| Compound | Method | Isotropic shear modulus [GPa] | Isotropic Young's modulus [GPa] | Isotropic Poisson's ratio | Elastic constant C11 [GPa] | Elastic constant C12 [GPa] | Elastic constant C13 [GPa] | observed |
|---|---|---|---|---|---|---|---|---|
| orthorhombic zinc monoantimonide | HSE | 34.0 | 84.1 | 0.238 | 96.4 | 32.1 | 30.9 | shear modulus 32.2 GPa (at 300 K, from ultrasonic elastic constants), Young's modulus 80.6 GPa (single crystal, 300 K, Hill average of ultrasonic elastic constants), Poisson's ratio 0.253 (single crystal, 300 K, Hill average of ultrasonic elastic constants) |